First-principles data

PBEsol predicts that NiAs-type PtBi (space group #194) has an electronic density of states near the Fermi level (within about 0.2 eV) of 0.466 states/eV per atom and a Fermi-surface average of vF of 9.143 10⁵ m/s. PBE gives TaNbO5 (space group Cmcm) (at 2 GPa) a volume of 18.8 Å³ per atom. PBE+D3(BJ) gives WAsBr (space group P-6m2) (at 6 GPa) a volume of 17.8 Å³ per atom. PET-MAD-S 1.6 (machine-learned potential) predicts that ordered Ge2.5Si0.5N4 (space group #6) has a volume of 12.0 Å³ per atom. MACE-MPA-0 (machine-learned potential) predicts that NaCa4AsO3 (space group P-6m2) has a lowest ω_opt(Γ) (< 0 if imaginary) of -85.15 cm-1. PBE predicts that Sr2HfTiO6 (space group #123) (biaxially strained by +1.5% in the (001) plane) has a ΔE vs. the undeformed cell of 6.200 meV/atom and an average in-plane stress (tensile positive) of 5.095 GPa. SevenNet-0 (machine-learned potential) gives YSc2InN4 (space group #25) (biaxially strained by +1.6% in the (001) plane) a ΔE vs. the undeformed cell of 6.922 meV/atom and an average in-plane stress (tensile positive) of 5.402 GPa. r2SCAN+rVV10 gives Ta2WMoS8 (space group Pmm2) (remark: doubtful: it includes the strain energy of another functional's geometry) an E_form of -1.13 eV atom⁻¹. rSCAN predicts that ZrSnO4 (space group #30) has a volume of 12.2 Å³ per atom. PBEsol predicts that NaSbSe2 (space group #166) has a modulus of rigidity (Hill average) of 23.05 GPa, a Young's modulus (Voigt–Reuss–Hill average) of 57.83 GPa, an elastic stiffness coefficient c11 of 81.53 GPa, an elastic stiffness coefficient c12 of 23.39 GPa and an elastic stiffness coefficient c13 of 24.24 GPa. PBE gives a free-standing 2D crystal of ordered SnS0.5Se1.5 an IP of 6.05 eV. PBEsol gives Heusler MnNi2Ge (5 GPa) a volume of 11.4 Å³ per atom. PBEsol predicts that Li8SiGeO8 (space group #38) (-0.5% [010] uniaxial strain) has a theoretical bandgap energy of 4.41 eV. PBE gives ordered ZnS0.5Te0.5 (space group #160) a modulus of rigidity (Hill average) of 25.38 GPa, a Young's modulus (Voigt–Reuss–Hill average) of 65.58 GPa, an elastic stiffness coefficient c11 of 90.05 GPa, an elastic stiffness coefficient c12 of 34.07 GPa and an elastic stiffness coefficient c13 of 30.41 GPa. r2SCAN+D3(BJ) predicts that WMoSe2Te2 (space group P-6m2) (+1.5% biaxial strain in the (0001) plane) has an a-axis lattice constant of 3.467 Å, a c lattice constant of 13.46 Å, a density of 8.209 g cm⁻³, an avg. NN distance rNN of 2.638 Å, a distance from selenium to the closest atom in its first coordination shell of 2.566 Å and a longest center-to-vertex distance in the Se coordination polyhedron of 2.566 Å. PBE gives Hf2Mn3Ni (space group P63/mmc) an E_form of -0.30 eV atom⁻¹. SevenNet-0 (machine-learned potential) gives Ag2TaNbO6 (space group #148) a volume of 12.6 Å³ per atom. PBEsol predicts that ordered KCl0.8I0.2 (space group #166) (4 GPa) has a theoretical bandgap energy of 3.87 eV. PBEsol gives hcp Cd (space group #194) (biaxially strained by -3% in the (10-10) plane) a volume of 21.0 Å³ per atom. In the lab, unstrained Cd (P63/mmc) shows a volume of 21.59 Å³/atom (diffraction). PBE+D3(BJ) predicts that rhombohedral MoS2 (biaxially strained by -1% in the (0001) plane) has an a-axis lattice constant of 3.120 Å, a c lattice constant of 18.05 Å, a density of 5.238 g cm⁻³, an avg. NN distance rNN of 2.392 Å, a distance from sulfur to the closest atom in its first coordination shell of 2.392 Å and a longest center-to-vertex distance in the S coordination polyhedron of 2.393 Å. As measured, unstrained MoS2 (3R, R3m) has a density of 5.0098 g/cm³ (single crystal). As measured, unstrained MoS2 (rhombohedral, R3m) has a = 3.16, c = 18.45 Å. PBEsol gives VFe3N (space group #123) (remark: doubtful; without LO-TO splitting) a highest phonon wavenumber at q = 0 (without LO–TO splitting) of 657 cm-1. MACE-MPA-0+D3(BJ) (machine-learned potential) predicts that ZrTiS2Se2 (space group #156) has an E_form of -1.37 eV atom⁻¹. r2SCAN predicts that Ba2NbSnO6 (space group #123) (10 GPa) has a volume of 13.3 Å³ per atom. GFN1-xTB (tight binding) predicts that GaN (space group #194) has a volume of 11.3 Å³ per atom. Experiment gives GaN (P63mc) a volume of 11.52 Å³/atom (diffraction). LDA predicts that BaCaTi2O6 (space group #123) (P4/mmm configuration, 33% heteroatomic pairs) has a total-energy difference E − E(ordered Fm-3m) of -19.24 meV/atom. PBE predicts that ordered Zr0.75Hf0.25O2 (space group #115) has a theoretical direct gap Eg,dir of 4.159 eV. PBE+D3(BJ) predicts that TiCl4 (space group P2/c) has a volume of 24.8 Å³ per atom. Experimentally, TiCl4 (P21/c) has a volume of 29.62 Å³/atom (150 K, diffraction). r2SCAN+D3(BJ) predicts that LiCH3S3 (space group #33) has a volume of 18.0 Å³ per atom. LDA gives NbMo (space group #35) an electronic density of states near the Fermi level (within about 0.2 eV) of 0.677 states/eV per atom. PBE gives GeHfO3 (space group #38) an a-axis lattice constant of 4.050 Å, a lattice parameter b of 5.799 Å, a c lattice constant of 6.086 Å, a density of 6.950 g cm⁻³, an avg. NN distance rNN of 1.972 Å and a distance from oxygen to the closest atom in its first coordination shell of 1.919 Å. PBEsol predicts that cubic diamond (C) has a Voigt-Reuss-Hill Poisson ratio ν_VRH of 0.077, an estimated Vickers hardness (empirical correlation) of 79.82 GPa, a polycrystalline longitudinal elastic wave velocity vl of 18.02 km s⁻¹, a polycrystalline shear wave velocity of 12.20 km s⁻¹ and an elastic Debye temperature θD of 2229 K. Experiment gives it a Poisson's ratio of 0.07 (diamond, CVD), a Vickers hardness of 7000 kgf/mm² (diamond), a longitudinal speed of sound of 17.5 km/s (diamond), a transverse speed of sound of 12.35 km/s (295 K, Voigt-Reuss-Hill average of measured elastic constants) and a Debye temperature of 1860 K (diamond, approximate). PBEsol gives a free-standing 2D crystal of TlGaSeTe (remark: doubtful) an IP of 5.17 eV.